DFT results

## ZnIn2O4 (Pnma), -2.4% uniaxial strain along [100]
DFT (PBEsol) results
average volume per atom: 12.8 Å³/atom

## strontium copper tellurate (Fm-3m, no. 225)
DFT (PBEsol) results
average volume per atom: 12.3 Å³/atom
experiment: Sr2CuTeO6 (I4/m): volume = 12.49 Å³/atom (diffraction)